Simulation summary

Compound, Symmetry, System, Functional, Result, measured
Bi3Ni, Pnma, "(100) surface plane, spin-paired calculation", r2SCAN+rVV10, work function 3.74 eV, -
CN-terminated Si(111) at a strain of −2.3%, -, -, r2SCAN, ionisation potential 8.95 eV; electron affinity 8.46 eV, -
CsCl-type AgY, -, -, r²SCAN, formation energy -0.32 eV per atom, "formation enthalpy = -53.6 kJ/mol, or -0.278 eV/atom"
orthorhombic bismuth orthovanadate, -, -, r2SCAN+rVV10, volume 13.1 Å³ per atom, volume = 13.44 Å³/atom (diffraction)
CaAuAl, Pnma, (101) surface, GGA-PBE, surface energy 0.70 J/m², -
PaKO3, Pm-3m, -, r2SCAN+rVV10, formation energy -3.39 eV per atom, -
AsTeI, P63mc, -, vdW-DF3-opt2, formation energy -0.12 eV per atom, -
K2CdGeO4, I-4, gap: HSE06, the Bethe-Salpeter equation (on r2SCAN's bands), binding energy of the lowest singlet exciton by the Bethe-Salpeter equation 0.620 eV; height of the first bright exciton above the lowest singlet 0.000 meV; total oscillator strength of the first bright exciton 1.08 per nm³; best-polarised oscillator strength of the first bright exciton 3.3 per nm³; height of the lowest singlet exciton above the lowest triplet 159.2 meV, -
AgNa, Fd-3m, -, r2SCAN+rVV10, density 5.36 g/cm³; cohesive energy 2.11 eV/atom; states at Fermi level 0.272 per eV per atom, -
ZrIr5AuAl3, P4/mmm, (113) surface, r²SCAN, surface energy 2.45 J/m², -
InSr2N, Cmcm, -, r2SCAN+rVV10, volume 25.6 Å³ per atom, -
Tb3Al6C6H2, R-3m, -, r²SCAN, share of the equilibrium shape on its main form of face 47 %; elongation of the equilibrium shape 1, -